Computed values

Within PET-OMAD-S+D3(BJ) (machine-learned potential), tetragonal NaCd2InSe4 (I-42m, tetragonal) is found to have a bulk modulus of 45 GPa.
trigonal TaNbInC (P-3m1, trigonal) was studied in DFT-PBEsol, where its D(E) averaged from about 0.2 eV below to about 0.2 eV above E_F equals 0.420 states/eV per atom, its G_Hill equals 109.2 GPa, its E_VRH equals 272.4 GPa, its c11 equals 321.3 GPa, its c12 equals 88.36 GPa and its c13 equals 125.8 GPa.
orthorhombic cadmium tin phosphide (Pmn2_1, orthorhombic) was studied in DFT-PBEsol (remark: doubtful: it relaxed to a cell whose proportions differ from the given one's by over 8%), where its D(E) averaged from about 0.4 eV below to about 0.4 eV above E_F equals 0.073 states/eV per atom and its energy relative to the I-42d ordering equals 55.32 meV/atom.
Within rev-vdW-DF2, hexagonal manganese disulfide (P6_3mc, hexagonal) (magnetic ordering: 90° spiral) is found to have an average nearest-neighbor distance of 2.322 angstrom.
As measured, AgTaF6 (P42/mcm) has a volume of 14.98 Å³/atom (diffraction). Within PET-MAD-S 1.6 (machine-learned potential), tetragonal silver hexafluorotantalate (P4_2/mcm, tetragonal) is found to have an average volume per atom of 14.6 Å^3/atom.
Within r2SCAN+D3(BJ), trigonal TaPtSe4 (P-3m1, trigonal) (ordering with P-3m1 symmetry, 50% of pairs unlike) is found to have a volumetric mass density of 8.495 g cm⁻³, an average nearest-neighbor distance of 2.553 angstrom, an a-axis lattice constant of 7.247 angstrom and a unit-cell edge length c of 11.89 angstrom.
rhombohedral CoCuSn6 (R-3, rhombohedral) was studied in DFT-PBEsol (remark: without LO-TO splitting), where its highest optical phonon frequency at Γ equals 247 cm-1.
Within DFT-PBEsol, monoclinic AlGa3P2As2 (Cm, monoclinic) is found to have a calculated min. direct gap of 1.220 eV.
Within rVV10, hexagonal ZrVS2Se2 (P-6m2, hexagonal) is found to have a c13 of 16.30 GPa, a c33 of 49.15 GPa, a c44 of 3.86 GPa, a maximum local spin moment of 1.092 μ_B and a Poisson's ratio (Hill) of 0.342.
rhombohedral SrVF6 (R-3m, rhombohedral) was studied in SevenNet-l3i5 (machine-learned potential) (remark: without LO-TO splitting), where its highest optical phonon frequency at Γ equals 572 cm-1.
Experiment gives TiO2 (anatase, I41/amd) a hole mass of 0.8 m_e. trigonal titania (P3_121, trigonal) was studied in WC (remark: doubtful), where its harmonic average of the effective mass of holes over crystal directions equals 1.611 m0.
cubic LiZrPdTl (P-43m, cubic) was studied in DFT-HSE06 (remark: doubtful: it includes the strain energy of another functional's geometry), where its E_form equals -0.45 eV atom⁻¹.